Calculated properties

1. 2H-WSe₂: GFN1-xTB (tight binding) theoretical band gap 1.4 eV; vs experiment: band gap 1.35 eV (295 K, optical absorption and photoresponse)
2. Ni₂PtCo₂Fe₅ (P4/mmm, no. 123), under an applied pressure of 6 GPa: r2SCAN meta-GGA theoretical band gap 0.0 eV